Computed values

Li2RbPS4 in No. 121
functional: DFT-r2SCAN
remark: without LO-TO splitting
highest Γ-point phonon frequency: 538 cm⁻¹

CdPbS2 in No. 160, with the lattice vectors of CdHgS2
functional: DFT-r2SCAN
remark: without LO-TO splitting
highest Γ-point phonon frequency: 341 cm⁻¹

SrNi3Si2 in No. 191
functional: DFT-r2SCAN
volume: 14.7 Å³ per atom

Hf2NbSe2Te4 in No. 156
functional: r²SCAN+rVV10
formation enthalpy: -0.99 eV per atom

Hg7Se3Te4 in No. 160
functional: DFT-HSE06
formation enthalpy: -0.28 eV per atom

Sr3VAsO8 in No. 160
functional: TM
formation enthalpy: -2.69 eV per atom

Ca2FeO3 in No. 71
functional: DFT-HSE06
remark: doubtful; without LO-TO splitting
highest Γ-point phonon frequency: 687 cm⁻¹

MgInAlO4 in No. 160
functional: DFT-HSE06
theoretical energy gap: 4.31 eV

MgLaAg2Zn2 in No. 164
functional: DFT-r2SCAN
formation enthalpy: -0.26 eV per atom

PtZnAu2 in No. 139
functional: DFT-PBEsol
formation enthalpy: -0.22 eV per atom

Li2TlGaTe4 in No. 82
functional: DFT-PBEsol
volume: 31.3 Å³ per atom

LaCuS2 in No. 156
functional: DFT-PBEsol
frequency of the lowest Γ-point optical mode (negative values denote imaginary frequencies): 73.22 cm⁻¹

Al4NP3 in No. 38
functional: DFT-HSE06
theoretical E_g (direct): 0.474 eV

Pt2Si in I4/mmm
functional: DFT (LDA)
volume: 15.1 Å³ per atom
expt.: volume 15.49 Å³/atom (diffraction)

D019 WCo3 in No. 194, uniaxial strain ∥ [0001]: -3%, transverse dimensions constant
functional: DFT-r2SCAN
average nearest-neighbor distance: 2.457 angstrom
shortest center-to-vertex distance in the W coordination polyhedron: 2.495 angstrom
longest W bond length in the first coordination shell: 2.527 angstrom

Sc6Ag4AlIn in I4/mmm, on the lattice of Sc6Cu4AlIn
functional: DFT-r2SCAN
frequency of the lowest Γ-point optical mode (negative values denote imaginary frequencies): 63.37 cm⁻¹

rhombohedral LaGaO3, [0001] axis strained uniaxially by -2%
functional: DFT-HSE06
theoretical energy gap: 5.49 eV
expt.: unstrained LaGaO3 (orthorhombic perovskite, Pnma): band gap 4.4 eV

Zn3PI3 in No. 6, [100] axis strained uniaxially by -3.6%
functional: HSE03
theoretical energy gap: 2.79 eV

ordered TaW0.5Mo0.5 in No. 99
functional: PET-MAD-S 1.6 (machine-learned potential)
remark: without LO-TO splitting
highest Γ-point phonon frequency: 215 cm⁻¹

ZrMoN in No. 129
functional: DFT-HSE06
remark: without LO-TO splitting
highest Γ-point phonon frequency: 573 cm⁻¹

BaIrCoB2 in I-4m2
functional: HSEsol
volume: 16.0 Å³ per atom

SnTiSSe3 in No. 156
functional: BEEF-vdW
volume: 26.0 Å³ per atom

Mg2TiAl in P4/mmm, on the lattice of Mg2TiSn
functional: r²SCAN+SOC
average DOS within approximately ±0.2 eV of the Fermi level: 0.579 states/eV per atom

Ba2MgF6 in I4/mmm, -0.75% biaxial strain in the (001) plane
functional: HLE17
theoretical energy gap: 8.30 eV

RbP3 in No. 140
functional: MACE-MPA-0 (machine-learned potential)
remark: doubtful: it relaxed to a cell whose proportions differ from the given one's by over 8%
volume: 32.1 Å³ per atom

AgCd2InS4 in I-42m
functional: DFT-PBEsol
volume: 24.3 Å³ per atom

Mg2AuRh in No. 123
functional: DFT-r2SCAN
ρ: 9.135 g/cm³
average nearest-neighbor distance: 2.748 angstrom
a: 4.307 angstrom
cell parameter along the c axis: 3.415 angstrom
average of the 8 shortest interatomic distances from the Rh site: 2.748 angstrom

Ag2Cu in No. 194
functional: DFT-PBEsol
out-of-plane (c-axis) ρλ product: 8.452 10⁻¹⁶ Ω m²

HfV2C in No. 65, with the lattice vectors of HfTi2C
functional: DFT-PBEsol
magnetization M: 0.03 μB/atom

AgRhSnS4 in No. 74
functional: GW (G0W0 from r²SCAN)
theoretical energy gap: 1.51 eV

Ti3Ru in No. 63
functional: DFT-r2SCAN
volume: 15.6 Å³ per atom

Sc2MgO4 in No. 160
functional: DFT-r2SCAN
ρ: 3.482 g/cm³
average nearest-neighbor distance: 2.017 angstrom
a: 3.387 angstrom
cell parameter along the c axis: 25.66 angstrom
average of the 4 shortest interatomic distances from the Mg site: 1.999 angstrom